Simulation summary

With HSE, we obtain for a neutral hafnium-site vacancy in HfRuRhIn (space group F-43m) (32 atoms per supercell) a near-Fermi-level density of states (DOS, window half-width ≈ 0.4 eV) of 0.279 states/eV per atom.

Calculations on ScFe4Al8 (space group I4/mmm) with LDA yield a near-Fermi-level density of states (DOS, window half-width ≈ 0.4 eV) of 0.618 states/eV per atom, an electron spin polarization in an energy window around E_F of -21.27 % and a largest local magnetic moment (spin contribution) of 1.263 Bohr magnetons. When it is measured, the ordered moment is 1.23 μB (single crystal, for Fe, 8 K, single-crystal neutron diffraction).

Calculations on cobalt substituting for copper in Mn2Pd5Cu (space group I4/mmm) (on 1 of 4 sublattice sites) with HISS yield a near-Fermi-level density of states (DOS, window half-width ≈ 0.4 eV) of 0.292 states/eV per atom, an electron spin polarization in an energy window around E_F of -16.04 %, a net μ_spin per cell of 41.38 Bohr magnetons and a largest local magnetic moment (spin contribution) of 4.567 Bohr magnetons.

With HSE06+D3(BJ), we obtain for lithium substituting for niobium (site 1 of 2) in niobium diselenide (space group P6_3/mmc) (on 1 of 12 sublattice sites) a near-Fermi-level density of states (DOS, window half-width ≈ 0.4 eV) of 0.489 states/eV per atom.

Calculations on Pt2Ni2Cu3Ru (space group I4mm) with r²SCAN-L yield a near-Fermi-level density of states (DOS, window half-width ≈ 0.4 eV) of 1.248 states/eV per atom, an electron spin polarization in an energy window around E_F of -23.49 % and a largest local magnetic moment (spin contribution) of 0.451 Bohr magnetons.

With vdW-DF, we obtain for a neutral Al vacancy (5-fold site) in LaAg2Al2 (space group P4/nmm) (40-atom cell) a near-Fermi-level density of states (DOS, window half-width ≈ 0.4 eV) of 0.634 states/eV per atom.

Calculations on a neutral nickel-site vacancy in NiAlSn (space group F-43m) (24 atoms per supercell) with GGA-PBEsol yield a near-Fermi-level density of states (DOS, window half-width ≈ 0.4 eV) of 0.348 states/eV per atom.

With r²SCAN+SOC, we obtain for oxygen substituting for nitrogen (site 2 of 2) in BaCaN4 (space group C2) (on 1 of 16 sublattice sites) a near-Fermi-level density of states (DOS, window half-width ≈ 0.4 eV) of 0.479 states/eV per atom.

With r²SCAN, we obtain for In2AsPS2 (space group Pm) a near-Fermi-level density of states (DOS, window half-width ≈ 0.4 eV) of 0.109 states/eV per atom and a ΔE_mix vs. P21/m InAsS and P21/m InPS of 1.000 meV per atom.

With HSE, we obtain for a neutral magnesium-site vacancy in Mg2Sc3Ni3 (space group P6_3/mcm) (32 atoms per supercell) a near-Fermi-level density of states (DOS, window half-width ≈ 0.4 eV) of 0.593 states/eV per atom.

Calculations on a neutral aluminum antisite on the rhodium site in Hf3Rh2PdAl3 (space group P31m) (27 atoms per supercell) with HSE yield a near-Fermi-level density of states (DOS, window half-width ≈ 0.4 eV) of 0.300 states/eV per atom.

With GGA-PBEsol, we obtain for a neutral Ca vacancy in Ca2RhPd (space group Fm-3m) (32-atom cell) a near-Fermi-level density of states (DOS, window half-width ≈ 0.4 eV) of 0.402 states/eV per atom.